When K3Sc2USe6 in C2/m is calculated with r2SCAN+rVV10, the m*_DOS (electrons) is 1.1 m0, the effective DOS Nc (T = 300 K) is 3.1e+19 cm^-3, the energy separation to the next conduction band of the same spin is 0.02 eV, the hole effective mass mh* is 20 m0, the valence band DOS mass is 15 m0 and the effective valence band density of states (300 K) is 1.5e+21 cm^-3.
When Ba1 F8 O2 V2 in P-1, #2 is calculated with r2SCAN+rVV10, the m*_DOS (electrons) is 11 m0, the effective DOS Nc (T = 300 K) is 9e+20 cm^-3, the energy difference between the first and second conduction bands is 0.00 eV, the hole effective mass mh* is 8.9 m0, the valence band DOS mass is 13 m0 and the effective valence band density of states (300 K) is 1.2e+21 cm^-3.
When Bi1 O4 Y1 in I41/a, #88 is calculated with r2SCAN, the m*_DOS (electrons) is 0.39 m0, the effective DOS Nc (T = 300 K) is 6.2e+18 cm^-3, the energy difference between the first and second conduction bands is 1.57 eV, the hole effective mass mh* is 4.2 m0, the valence band DOS mass is 10 m0 and the effective valence band density of states (300 K) is 8e+20 cm^-3.
We ran r2SCAN+rVV10 on Cd1 Cu2 S1 Sn1 Te3 in Cm, #8 and found that its m*_DOS (electrons) is 0.23 m0, its effective DOS Nc (T = 300 K) is 2.8e+18 cm^-3, its energy difference between the first and second conduction bands is 1.54 eV, its hole effective mass mh* is 0.52 m0, its valence band DOS mass is 0.89 m0 and its effective valence band density of states (300 K) is 2.1e+19 cm^-3.
When Mg1 Np1 O4 in Cmmm, #65 is calculated with r2SCAN, the m*_DOS (electrons) is 6.5 m0, the effective DOS Nc (T = 300 K) is 4.1e+20 cm^-3, the energy separation to the next conduction band of the same spin is 0.05 eV, the hole effective mass mh* is 25 m0, the valence band DOS mass is 17 m0 and the effective valence band density of states (300 K) is 1.8e+21 cm^-3.
When ordered Mg0.5Hg0.5Br in R-3m, #166 is calculated with r2SCAN+rVV10, the m*_DOS (electrons) is 1.2 m0, the effective DOS Nc (T = 300 K) is 3.4e+19 cm^-3, the energy difference between the first and second conduction bands is 1.47 eV, the hole effective mass mh* is 0.86 m0, the valence band DOS mass is 2.9 m0 and the effective valence band density of states (300 K) is 1.2e+20 cm^-3.
When Cu2 F9 Pb1 Tl3 in C2/m, #12 is calculated with r2SCAN, the m*_DOS (electrons) is 10 m0, the effective DOS Nc (T = 300 K) is 8.3e+20 cm^-3, the energy separation to the next conduction band of the same spin is 0.25 eV, the hole effective mass mh* is 7.6 m0, the valence band DOS mass is 9.5 m0 and the effective valence band density of states (300 K) is 7.4e+20 cm^-3.
When La1 Se4 Si1 Tl1 in P21, #4 is calculated with r2SCAN+rVV10, the m*_DOS (electrons) is 1.1 m0, the effective DOS Nc (T = 300 K) is 2.9e+19 cm^-3, the energy difference between the first and second conduction bands is 0.34 eV, the hole effective mass mh* is 0.91 m0, the valence band DOS mass is 2.9 m0 and the effective valence band density of states (300 K) is 1.2e+20 cm^-3.
We ran r2SCAN on Ca1 H6 K1 N3 in P21/c, #14 and found that its m*_DOS (electrons) is 0.48 m0, its effective DOS Nc (T = 300 K) is 8.4e+18 cm^-3, its energy difference between the first and second conduction bands is 0.97 eV, its hole effective mass mh* is 2.2 m0, its valence band DOS mass is 3.7 m0 and its effective valence band density of states (300 K) is 1.8e+20 cm^-3.
We ran r2SCAN on B1 Cd1 F6 Na1 in C2, #5 and found that its m*_DOS (electrons) is 0.67 m0, its effective DOS Nc (T = 300 K) is 1.4e+19 cm^-3, its energy difference between the first and second conduction bands is 4.10 eV, its hole effective mass mh* is 3.1 m0, its valence band DOS mass is 5.5 m0 and its effective valence band density of states (300 K) is 3.3e+20 cm^-3.
When CdAs2 (I4122) is measured, the hole mass is 0.094 m_e (along c, cyclotron resonance). We ran r2SCAN+rVV10 on CdAs2 in P21/c and found that its m*_DOS (electrons) is 0.15 m0, its effective DOS Nc (T = 300 K) is 1.5e+18 cm^-3, its energy difference between the first and second conduction bands is 0.56 eV, its hole effective mass mh* is 0.28 m0, its valence band DOS mass is 0.76 m0 and its effective valence band density of states (300 K) is 1.7e+19 cm^-3.
We ran r2SCAN+rVV10 on scandium oxide fluoride in Pmmn, #59 and found that its m*_DOS (electrons) is 4.2 m0, its effective DOS Nc (T = 300 K) is 2.1e+20 cm^-3, its energy difference between the first and second conduction bands is 0.00 eV, its hole effective mass mh* is 1.7 m0, its valence band DOS mass is 3.6 m0 and its effective valence band density of states (300 K) is 1.7e+20 cm^-3.
We ran r2SCAN+rVV10 on Ca1 In2 Te4 in I4/m, #87 and found that its m*_DOS (electrons) is 0.30 m0, its effective DOS Nc (T = 300 K) is 4.1e+18 cm^-3, its energy difference between the first and second conduction bands is 1.63 eV, its hole effective mass mh* is 0.53 m0, its valence band DOS mass is 1.1 m0 and its effective valence band density of states (300 K) is 2.8e+19 cm^-3.
We ran r2SCAN+U on lanthanum nickel manganese oxide in P21/c, #14 and found that its m*_DOS (electrons) is 1.1 m0, its effective DOS Nc (T = 300 K) is 2.9e+19 cm^-3, its energy separation to the next conduction band of the same spin is 0.00 eV, its separation between the spin-up and spin-down conduction band minima is 1.04 eV, its hole effective mass mh* is 1.0 m0 and its valence band DOS mass is 1.5 m0.
When Co3 Cr1 Li3 O8 in C2/m, #12 is calculated with r2SCAN+U, the m*_DOS (electrons) is 9.4 m0, the effective DOS Nc (T = 300 K) is 7.3e+20 cm^-3, the energy separation to the next conduction band of the same spin is 1.78 eV, the hole effective mass mh* is 4.8 m0, the valence band DOS mass is 9.7 m0 and the effective valence band density of states (300 K) is 7.6e+20 cm^-3.
We ran r2SCAN+U on BiMg2CrO6 in Cmcm and found that its m*_DOS (electrons) is 1.8 m0, its effective DOS Nc (T = 300 K) is 6e+19 cm^-3, its energy separation to the next conduction band of the same spin is 0.22 eV, its separation between the spin-up and spin-down conduction band minima is 0.90 eV, its hole effective mass mh* is 3.0 m0 and its valence band DOS mass is 2.3 m0.
We ran r2SCAN on dirubidium molybdate in C2/m, #12 and found that its m*_DOS (electrons) is 3.8 m0, its effective DOS Nc (T = 300 K) is 1.9e+20 cm^-3, its energy difference between the first and second conduction bands is 0.08 eV, its hole effective mass mh* is 6.9 m0, its valence band DOS mass is 5.4 m0 and its effective valence band density of states (300 K) is 3.1e+20 cm^-3.
When γ-sodium ferrite is calculated with r2SCAN+U, the m*_DOS (electrons) is 7.7 m0, the effective DOS Nc (T = 300 K) is 5.4e+20 cm^-3, the energy separation to the next conduction band of the same spin is 0.00 eV, the hole effective mass mh* is 3.8 m0, the valence band DOS mass is 9.1 m0 and the effective valence band density of states (300 K) is 6.9e+20 cm^-3.
We ran r2SCAN+rVV10 on Br6 Cs2 Na1 Sm1 in Fm-3m, #225 and found that its m*_DOS (electrons) is 3.8 m0, its effective DOS Nc (T = 300 K) is 1.9e+20 cm^-3, its energy difference between the first and second conduction bands is 0.00 eV, its hole effective mass mh* is 1.9 m0, its valence band DOS mass is 7.2 m0 and its effective valence band density of states (300 K) is 4.8e+20 cm^-3.
When Ho1 K3 O6 Pr2 in C2/m, #12 is calculated with r2SCAN, the m*_DOS (electrons) is 1.3 m0, the effective DOS Nc (T = 300 K) is 3.9e+19 cm^-3, the energy difference between the first and second conduction bands is 0.62 eV, the hole effective mass mh* is 4.5 m0, the valence band DOS mass is 9.3 m0 and the effective valence band density of states (300 K) is 7.1e+20 cm^-3.
When DyAgSe2 in I41md is calculated with r2SCAN, the m*_DOS (electrons) is 0.23 m0, the effective DOS Nc (T = 300 K) is 2.8e+18 cm^-3, the energy difference between the first and second conduction bands is 0.25 eV, the hole effective mass mh* is 0.49 m0, the valence band DOS mass is 1.6 m0 and the effective valence band density of states (300 K) is 5.3e+19 cm^-3.
We ran r2SCAN on Eu1 F8 Y2 in Cm, #8 and found that its m*_DOS (electrons) is 0.58 m0, its effective DOS Nc (T = 300 K) is 1.1e+19 cm^-3, its energy separation to the next conduction band of the same spin is 0.64 eV, its separation between the spin-up and spin-down conduction band minima is 0.10 eV and its energy separation to the next valence band of the same spin is 0.00 eV.
When Cs2 Ge1 P4 Zn3 in C222, #21 is calculated with r2SCAN+rVV10, the m*_DOS (electrons) is 0.52 m0, the effective DOS Nc (T = 300 K) is 9.4e+18 cm^-3, the energy difference between the first and second conduction bands is 1.23 eV, the hole effective mass mh* is 0.62 m0, the valence band DOS mass is 1.5 m0 and the effective valence band density of states (300 K) is 4.5e+19 cm^-3.
When F6 Sn1 Ti1 in Fm-3m, #225 is calculated with r2SCAN, the m*_DOS (electrons) is 26 m0, the effective DOS Nc (T = 300 K) is 3.3e+21 cm^-3, the energy difference between the first and second conduction bands is 0.00 eV, the hole effective mass mh* is 0.74 m0, the valence band DOS mass is 1.8 m0 and the effective valence band density of states (300 K) is 6.2e+19 cm^-3.
When Dy1 P1 S4 in I41/acd, #142 is calculated with r2SCAN, the m*_DOS (electrons) is 3.8 m0, the effective DOS Nc (T = 300 K) is 1.9e+20 cm^-3, the energy difference between the first and second conduction bands is 0.00 eV, the hole effective mass mh* is 1.6 m0, the valence band DOS mass is 2.4 m0 and the effective valence band density of states (300 K) is 9.2e+19 cm^-3.
When CeAl2CmO6 in Imm2, #44 is calculated with r2SCAN+U, the m*_DOS (electrons) is 31 m0, the effective DOS Nc (T = 300 K) is 4.4e+21 cm^-3, the energy separation to the next conduction band of the same spin is 0.01 eV, the separation between the spin-up and spin-down conduction band minima is 0.12 eV, the valence band DOS mass is 22 m0 and the effective valence band density of states (300 K) is 2.5e+21 cm^-3.
When C26H24CuN6O6 in P-1, #2 is calculated with r2SCAN+rVV10, the m*_DOS (electrons) is 9.0 m0, the effective DOS Nc (T = 300 K) is 6.7e+20 cm^-3, the energy separation to the next conduction band of the same spin is 0.35 eV, the separation between the spin-up and spin-down conduction band minima is 0.36 eV, the valence band DOS mass is 12 m0 and the effective valence band density of states (300 K) is 1.1e+21 cm^-3.
When magnesium nitride chloride in R-3m, #166 is calculated with r2SCAN, the m*_DOS (electrons) is 0.27 m0, the effective DOS Nc (T = 300 K) is 3.6e+18 cm^-3, the energy difference between the first and second conduction bands is 2.92 eV, the hole effective mass mh* is 1.8 m0, the valence band DOS mass is 5.0 m0 and the effective valence band density of states (300 K) is 2.8e+20 cm^-3.
When Li1 Na1 O2 Rb2 in Ibam, #72 is calculated with r2SCAN+rVV10, the m*_DOS (electrons) is 0.39 m0, the effective DOS Nc (T = 300 K) is 6.2e+18 cm^-3, the energy difference between the first and second conduction bands is 0.44 eV, the hole effective mass mh* is 4.3 m0, the valence band DOS mass is 7.4 m0 and the effective valence band density of states (300 K) is 5e+20 cm^-3.
We ran r2SCAN+rVV10 on As2 Au4 K1 Rb1 in I-4, #82 and found that its m*_DOS (electrons) is 1.2 m0, its effective DOS Nc (T = 300 K) is 3.2e+19 cm^-3, its energy difference between the first and second conduction bands is 0.82 eV, its hole effective mass mh* is 0.30 m0, its valence band DOS mass is 1.1 m0 and its effective valence band density of states (300 K) is 2.9e+19 cm^-3.
When Cs5 F2 S4 Sb1 in Amm2, #38 is calculated with r2SCAN+rVV10, the m*_DOS (electrons) is 1.0 m0, the effective DOS Nc (T = 300 K) is 2.6e+19 cm^-3, the energy difference between the first and second conduction bands is 1.27 eV, the hole effective mass mh* is 36 m0, the valence band DOS mass is 16 m0 and the effective valence band density of states (300 K) is 1.7e+21 cm^-3.
When Ag2PbPuCl8 in P-1 is calculated with r2SCAN+rVV10, the m*_DOS (electrons) is 12 m0, the effective DOS Nc (T = 300 K) is 1.1e+21 cm^-3, the energy separation to the next conduction band of the same spin is 0.22 eV, the separation between the spin-up and spin-down conduction band minima is 1.30 eV, the hole effective mass mh* is 1.6 m0 and the valence band DOS mass is 4.3 m0.